Calculated properties

compound & space group & system & experimental value & method & remark & result \\
\hline
CMo2 & P-3m1 & -0.75% biaxial strain in the (10-10) plane & - & r²SCAN & - & average DOS within approximately ±0.2 eV of the Fermi level 0.457 states/eV per atom; mean carrier speed at the Fermi energy 6.597 10⁵ m/s; ΔE vs. the undeformed cell 2.451 meV/atom; mean biaxial stress (tension positive) -4.342 GPa \\
orthorhombic TaCr$_2$N & No. 65 & - & - & MACE-MPA-0 (machine-learned potential) & - & lowest optical-branch frequency at the BZ center (negative for an imaginary mode) 134.1 cm-1 \\
triclinic Sb$_3$AsO$_4$F$_4$ & No. 1 & - & - & HSE06+D3(BJ) & doubtful: it includes the strain energy of another functional's geometry & enthalpy of mixing ΔH$_{mix}$ from the P21 end members AsOF and SbOF 0.226 meV/atom \\
Cd3S2Se & Immm & - & - & HSE & without LO-TO splitting & highest optical phonon frequency at Γ 239 cm-1 \\
tetragonal Au$_4$Si & No. 121 & - & - & GGA-PBEsol & - & average DOS within approximately ±0.2 eV of the Fermi level 0.127 states/eV per atom; intraband plasma frequency ω$_p$ (isotropic average) 3.795 eV; ω$_p$ (basal plane) 3.559 eV; unscreened plasma frequency along c 4.227 eV; direction-averaged ρλ 31.08 10⁻¹⁶ Ω m²; basal-plane resistivity scaling figure of merit (ρ$_{0λ}$) 33.42 10⁻¹⁶ Ω m² \\
HgZnSSe & R3m & -1.5% biaxial strain in the (0001) plane & - & LDA & - & mean atomic volume 22.8 Å3/atom \\
LiNa2BiBr6 & R3 & - & - & TASK & doubtful & directionally averaged hole effective mass (harmonic mean) 4.134 m₀ \\
monoclinic Cu$_2$Te$_2$S & No. 12 & (001) in-plane biaxial strain of +3%, no out-of-plane cell relaxation & - & r²SCAN & - & average DOS within approximately ±0.2 eV of the Fermi level 0.442 states/eV per atom; ΔE vs. the undeformed cell 15.65 meV/atom; mean biaxial stress (tension positive) 3.396 GPa \\
tetragonal ScZr$_2$MgN & No. 123 & (001) plane strained biaxially by +1.6% & - & HSE & without LO-TO splitting & highest optical phonon frequency at Γ 535 cm-1 \\
lonsdaleite Si & - & under uniaxial strain of +1% in the [0001] direction & unstrained Si (Fd-3m): volume = 20.02 Å³/atom (diffraction) & WC & - & mean atomic volume 20.4 Å3/atom \\
Ru2PdAl3 & Cmmm & - & - & HSE & - & average DOS within approximately ±0.2 eV of the Fermi level 0.164 states/eV per atom \\
tetragonal InGa$_2$AsSb$_2$ & No. 119 & - & - & HSE & - & calculated energy gap 0.40 eV \\
beta-PtO2 & Pnnm & - & PtO2 (Pa-3): bulk modulus = 314 GPa & r²SCAN & - & bulk elastic modulus 235 GPa \\
tetragonal Ag$_2$InBSe$_4$ & No. 82 & - & - & revTPSS & - & calculated minimum direct band gap 0.825 eV \\
LuScAs2O8 & I-4m2 & +3% shear strain between [001] and [100] & - & GGA-PBEsol & - & ΔE vs. the undeformed cell 2.534 meV/atom; shear stress σ$_s$ 2.245 GPa \\
Cs5AuO2Se & P4/mmm & - & - & GGA-PBEsol & - & one-third of the trace of the high-frequency dielectric tensor 3.729; orientationally averaged refractive index in the long-wavelength limit 1.931 \\
trigonal Pd$_9$InSb$_2$ & No. 164 & - & - & HSE & - & mean atomic volume 16.0 Å3/atom \\
trigonal Cd$_3$S$_2$Te & No. 156 & - & - & rSCAN & - & calculated energy gap 0.27 eV \\
hexagonal Ti$_2$V$_3$CN$_4$ & No. 187 & at the lattice parameters of Ti$_2$Nb$_3$CN$_4$ & - & MS-PBEl & - & average DOS within approximately ±0.2 eV of the Fermi level 0.506 states/eV per atom; spin polarization around the Fermi energy 39.45 %; maximum local spin moment 0.524 Bohr magnetons \\
LaYInGe & Amm2 & - & - & GGA-PBEsol & - & mean atomic volume 26.8 Å3/atom \\
BiLuAgLiTe4 & P2/m & - & - & r²SCAN & - & mean atomic volume 29.1 Å3/atom \\
orthorhombic SrSc$_2$O$_4$ & No. 40 & (010) in-plane biaxial strain of +1%, no out-of-plane cell relaxation & - & GGA-PBEsol & without LO-TO splitting & highest optical phonon frequency at Γ 723 cm-1 \\
monoclinic InAl$_7$N$_5$AsP$_2$ & No. 6 & under uniaxial strain of -2% in the [010] direction & - & r²SCAN+D3(BJ)+SOC & - & mean atomic volume 14.2 Å3/atom \\
cubic Cs$_2$NaScH$_6$ & No. 225 & - & - & GGA-PBEsol & - & calculated minimum direct band gap 2.573 eV \\
tetragonal EuCuGe$_3$ & No. 107 & - & - & HSE & - & lowest optical-branch frequency at the BZ center (negative for an imaginary mode) 82.02 cm-1 \\
orthorhombic Rh$_5$Mg & No. 65 & - & - & HSE12 & - & lowest optical-branch frequency at the BZ center (negative for an imaginary mode) 106.7 cm-1 \\
BaW2Se6 & C2/m & - & - & HSE & - & formation energy per atom -0.70 eV/atom \\
tetragonal CaCuSi$_3$ & No. 107 & - & - & GGA-PBEsol & - & lowest optical-branch frequency at the BZ center (negative for an imaginary mode) 130.3 cm-1; ρ$_{ph}$(300 K) in the ab plane 10.28 uOhm cm; e-ph resistivity at room temperature (I ∥ c) 42.58 uOhm cm; λ 0.393; electron mean free path λ (300 K) 12.82 nm \\
Co4Al5Si3 & P-43m & - & - & vdW-DF & - & mean atomic volume 14.8 Å3/atom \\
GaAl4As4Sb & I-4m2 & - & - & r²SCAN & - & lowest optical-branch frequency at the BZ center (negative for an imaginary mode) 61.97 cm-1 \\
tetragonal KCaAs & No. 129 & - & - & GGA-PBEsol & - & one-third of the trace of the high-frequency dielectric tensor 5.918; orientationally averaged refractive index in the long-wavelength limit 2.433 \\
triclinic Ga$_3$AlInBi$_3$Sb$_2$ & No. 1 & - & - & PBEsol+D3(BJ) & doubtful: it includes the strain energy of another functional's geometry & enthalpy of mixing ΔH$_{mix}$ from the C2 end members Ga$_3$Al$_2$Bi$_3$Sb$_2$ and Ga$_3$In$_2$Bi$_3$Sb$_2$ 0.599 meV/atom \\